Benchmark for NH4HCO2 (Pc)

Formation energy. Calculations give -0.752 eV/atom with r²SCAN+rVV10 and -0.68 eV/atom with the RPA on formation and cohesion (on r²SCAN's orbitals). Measurements give -567.5 kJ/mol, or -0.6535 eV/atom (formation enthalpy, quoted from a thermochemical compilation).